First-principles data

At the PBE+U level, Li5CoO4 (space group #41) shows a maximum local spin moment of 2.980 μB.
According to HSEsol, Ge3Si (space group R3m) (+1.2% biaxial strain in the (11-20) plane) (remark: doubtful: the step to a band edge, which was taken from another method's bands, may not hold here) has a theoretical band-gap energy of 0.7 eV.
In experiments on LiCl (rock-salt, Fm-3m), the band gap is 9.5 eV (approximate). According to r²SCAN+D3(BJ), LiCl (space group I4/mmm) has a theoretical smallest direct gap of 6.746 eV.
At the r2SCAN level, Hf2Zr3N5 (space group #12) (applied [001]–[010] shear of +1.5%) shows a theoretical band-gap energy of 0.0 eV.
When InN (P63mc) is measured, the volume is 15.39 Å³/atom (diffraction). According to PBE, rock-salt InN (space group Fm-3m) has an average volume per atom of 13 A^3/atom.
As measured, unstrained Li2AuSb (F-43m) has a volume of 16.71 Å³/atom (diffraction). At the PBEsol level, Li2AuSb (space group #216) (+1.6% uniaxial strain parallel to [111]) shows an average volume per atom of 17 A^3/atom.
At the PBEsol level, MnVCS (space group #156) (+2.4% biaxial strain parallel to (0001)) shows a net spin moment of 0.5 μB per atom.
According to PET-MAD-S 1.6 (machine-learned potential), Cs2SnBr6 (space group Fm-3m) has a longitudinal sound speed in the polycrystalline material of 2.074 km/s, a transverse elastic wave velocity in the polycrystal of 1.157 km/s and a θD from the mean sound velocity of 115.7 K.
According to PBEsol, TaNb3Sb4 (space group #5) has an average volume per atom of 21 A^3/atom.
According to LDA, PdNi9Al2 (space group #123) ((001)-plane biaxial strain: -3%, cell clamped out of plane) has a near-Fermi-level density of states (DOS, window half-width ≈ 0.4 eV) of 1.130 states/eV per atom, a spin polarization around the Fermi energy of -22.19 % and a maximum local spin moment of 0.347 μB.
According to LDA, Li2TaNbO6 (space group #5) (-2.25% biaxial strain parallel to (001)) has a cell parameter a of 4.873 Å, a b of 9.299 Å, a cell length c of 4.948 Å, a D_calc of 5.854 g/cc, a nearest-neighbor distance averaged over all atoms of 1.957 Å and a shortest Nb–X distance (X in the first shell) of 1.932 Å.
At the r2SCAN level, SnO2 (space group #227) (remark: doubtful) shows a directionally averaged hole effective mass (harmonic mean) of 3.175 m0.